Fe$_{2}$UO$_{6}$ (No. 12) by r2SCAN meta-GGA => average volume per atom 11.7 Å³ per atom
2H-LiTaS2 (P63/mmc) by r2SCAN meta-GGA => calculated density 6.67 g cm⁻³, energy relative to competing phases -48 meV/atom, cohesive energy (E$_{coh}$) 5.31 eV/atom
ferric oxide (No. 36) by DFT (PBE) => net magnetization 0.00 Bohr magnetons per atom [experiment: Fe2O3 (maghemite (γ)): saturation moment per atom 0.5 μB]
ThPb (P-6m2) by r2SCAN meta-GGA => formation enthalpy -0.21 eV/atom
Na3LiW2O8 (R-3m) by HSE06 hybrid DFT => net magnetization 0.00 Bohr magnetons per atom
4H-strontium manganite by r²SCAN+U+rVV10 => calculated E$_{g}$ (direct) 2.35 eV [experiment: SrMnO3 (4H hexagonal perovskite, P63/mmc): band gap 2.5 eV (film, UV-Vis transmission)]
Hg$_{3}$SnF$_{6}$ (No. 12) by an optimally tuned hybrid with spin-orbit coupling => calculated VBM–CBM gap 3.92 eV
Ba$_{5}$AuGa$_{5}$ (No. 187) by r2SCAN meta-GGA => net magnetization 0.00 Bohr magnetons per atom